MgYCu2 (Fm-3m) by DFT (PBEsol) => shear modulus (Hill average) 24.96 GPa, Young's modulus (Hill average) 67.65 GPa, elastic constant C11 110.5 GPa, elastic constant C12 61.54 GPa, elastic constant C44 25.29 GPa, Poisson's ratio (Hill average) 0.355
Al4AsIn2N5 (P3m1), lead at the indium position (site 2 of 2), 1 out of 8 by DFT (PBEsol) => substitution energy 2.30 eV
Ti2Ge (P4/nmm), neutral H interstitial, 24-atom cell by HSE06 hybrid DFT => density of states within about 0.4 eV of the Fermi level 0.607 states/eV per atom
Cu2ZnSnO4 (Pmm2), In substituting for Cu (site 1 of 2), 1 in 8 by r2SCAN+D3(BJ) (remark: doubtful: the cells may differ in a second way, such as a distortion that only some of them made, so their differences needn't come from the stated change) => lattice constant a 5.316 Å, lattice constant b 10.95 Å, lattice constant c 4.005 Å, change in volume per atom -3.384 %
Ca-Pd compound Ca2Pd (P31m), nickel at the palladium position (site 2 of 2), 1 out of 9 by DFT (PBEsol) => substitution energy 1.53 eV
PtCu4Ni2 (P-1) by HSE06 hybrid DFT (remark: doubtful: it includes the strain energy of another functional's geometry) => energy of mixing from PtNi6 and PtCu6 in the R-3 structure 135.3 meV/atom
Hg6S2Se3Te (P-4m2) by r2SCAN meta-GGA => lattice constant a 4.380 Å, lattice constant c 18.38 Å
calcium magnesium sulfide Ca2MgS3 (Immm) by DFT-LDA => mean electronic relative permittivity 5.386, long-wavelength refractive index (mean over directions) 2.321
scandium indium sulfide ScInS3 (P21/m) by HSE06+D3 => mean spacing of the layers 9.920 Å
Hf2Ta3VC6 (P3m1), neutral C vacancy (site 2 of 6), 48-atom cell by r2SCAN+SOC => density of states within about 0.4 eV of the Fermi level 0.292 states/eV per atom
RuRh2Co2 (P3m1) by r2SCAN meta-GGA => density of states within about 0.4 eV of the Fermi level 1.125 states/eV per atom, spin polarisation near the Fermi level -14.02 %, largest spin moment on one atom 2.056 μB
AlGa5In2P6Sb2 (Pm) by GFN1-xTB (tight binding) => energy of mixing from InAl3P3Sb and InGa3P3Sb in the R3m structure -9.635 meV/atom
Ti2Cd (C2/m) by DFT (PBEsol) => volume 17.6 Å³ per atom [measured: Ti2Cd (I4/mmm): volume = 18.36 Å³/atom (diffraction)]
beta-yttrium disilicate (C2/m) by evGW0@r2SCAN => theoretical widest gap near the Fermi level 7.268 eV, theoretical gap between filled and empty levels 7.268 eV
Nb-Ni-Sn compound NbNiSn (F-43m), (110)-oriented surface, thickness t = 6.3 Å by mBEEF => work function 4.62 eV
Mg6IrZn (I4/mmm), Cd substituting for Zn, 1 in 9 by r2SCAN meta-GGA => lattice constant a 4.541 Å, lattice constant c 14.60 Å, mean distance from the doped site to its 8 nearest neighbours 2.804 Å, change in volume per atom 0.389 %
Ru-Ni-Pt-Al compound Ru2Ni3PtAl6 (P4/mmm), germanium at the aluminum position (site 1 of 3), Ge doping level: 16.7% by LDA (VWN) => density of states within about 0.4 eV of the Fermi level 0.424 states/eV per atom
zircon-type ZrSiO4, tungsten at the silicon position, 1 out of 6 by r2SCAN meta-GGA => lattice constant a 6.653 Å, lattice constant c 6.142 Å, mean distance from the doped site to its 4 nearest neighbours 1.865 Å, change in volume per atom 3.368 %
S5TeZr3 (P31m), isolated sheet, layer number N = 1 by PET-MAD-S 1.6+D3(BJ) (machine-learned potential) => formation energy -1.67 eV per atom
yttrium manganese silicide YMn2Si (R3m) by DFT (PBEsol) => elastic Debye temperature 445.0 K
Ta-Ru-Pt compound Ta5Ru6Pt (C2/m), neutral ruthenium vacancy (next to 1 Pt, 5 Ru and 7 Ta), vs. pure elements, 24 atoms/cell by DFT (PBEsol) (remark: doubtful: it relaxed to a cell whose proportions differ from the given one's by over 8%) => formation energy 2.18 eV
Ta-Mo compound Ta2Mo (I4/mmm), (110)-oriented surface, thickness t = 6.8 Å by PBEsol+DMFT => largest lasting moment of a d shell in the paramagnet 0.113 μB, largest instantaneous moment of a d shell 1.762 μB, mass enhancement of the quasiparticles 1.031
lanthanum gold silicide La3Au2Si4 (C2/m), (110)-oriented surface, thickness t = 7.9 Å by DFT (PBEsol) => surface energy 1.24 J/m²
MgPt5Pd2 (C2/m) by SCAN+rVV10 => density of states within about 0.4 eV of the Fermi level 0.861 states/eV per atom
GeSc6Te5(010) (C2/m), thickness t = 12.2 Å by r2SCAN meta-GGA => surface energy 0.64 J/m²
lanthanum palladium silver phosphide La2Pd3AgP4 (P-4m2), neutral palladium vacancy (4-fold site), vs. pure elements, 40 atoms/cell by HSE06 hybrid DFT (remark: doubtful: it includes the strain energy of another functional's geometry) => formation energy 1.64 eV
Hf4SbAs2P (P-6m2), (11-20) surface, 3.8 Å film by DFT (PBEsol) => density of states within about 0.2 eV of the Fermi level 0.519 states/eV per atom
tantalum tungsten nitride Ta3W4N7 (P-6m2), carbon at the nitrogen position (site 4 of 4), C doping level: 14.3% by HSE06 hybrid DFT => density of states within about 0.4 eV of the Fermi level 0.274 states/eV per atom
barium lanthanum niobium oxide Ba2LaNbO6 (C2/m), europium at the lanthanum position, 1 out of 4 by DFT (PBEsol) => net spin moment of the cell 6 μB, largest spin moment on one atom 5.937 μB
Ta-Pd compound TaPd (P4/mmm) by HSE06 hybrid DFT (remark: doubtful: it includes the strain energy of another functional's geometry) => formation energy -0.35 eV per atom
alpha-Si3N4 (P31c), Re substituting for Si (site 1 of 2), 1 in 12 by DFT (PBEsol) => net spin moment of the cell 1 μB, largest spin moment on one atom 0.441 μB
magnesium vanadium oxide MgVO2 (C2/m) by r2SCAN meta-GGA => lattice constant a 5.067 Å, lattice constant b 3.024 Å, lattice constant c 5.289 Å